Simulation summary

In the lab, BeO (P63mc) shows a volume of 6.90 Å³/atom (diffraction). DFT-PBEsol predicts that wurtzite BeO [P63mc] has a volume of 6.9 Å³ per atom.

r2SCAN+SOC predicts that trigonal Cu2In3 [#164] has a volume of 19.2 Å³ per atom.

BEEF-vdW gives orthorhombic PdTi5 [#65] a volume of 16.6 Å³ per atom.

SevenNet-0+D3(BJ) (machine-learned potential) predicts that orthorhombic yttrium orthoscandate [#74] has a volume of 12.6 Å³ per atom.

PET-OMAD-S (machine-learned potential) gives triclinic LaLu3S4SeTe [#1] a volume of 28.1 Å³ per atom.

DFT (r2SCAN) gives trigonal Al6AsP2Sb3 [#156] a volume of 25.2 Å³ per atom.

DFT-PBEsol predicts that orthorhombic AsAuCa [#36] has a volume of 21.6 Å³ per atom.

vdW-DF3-opt1 gives Heusler AlNi2Ta a volume of 13.1 Å³ per atom.

DFT (LDA) gives hexagonal C2GaMgV4 [#187] a volume of 12.0 Å³ per atom.

DFT (LDA) gives CrSnGe [I4mm] a volume of 15.6 Å³ per atom.

Stillinger-Weber (force field) predicts that trigonal SSeZn2 [#156] has a volume of 21.4 Å³ per atom.

PET-OMat-S (machine-learned potential) gives scheelite-type barium tungsten oxide ((001) biaxial strain, ε = +2%) a volume of 18.0 Å³ per atom.